Computed values

Formula & Space group & Functional & non-SOC r2SCAN band gap [eV] & expt. \\
\hline
monoclinic Ba2YTaO6 & C2/m & DFT-r2SCAN & 4.09 & Ba2YTaO6 (Fm-3m): band gap 4.6 eV (powder, diffuse reflectance) \\
orthorhombic CsLu2CuS4 & Cmcm & DFT-r2SCAN & 1.37 & - \\
rhombohedral BiAuO2 & R-3m & DFT-r2SCAN & 0.83 & - \\
monoclinic C6H4N2O2S & P21/c & DFT-r2SCAN & 2.83 & - \\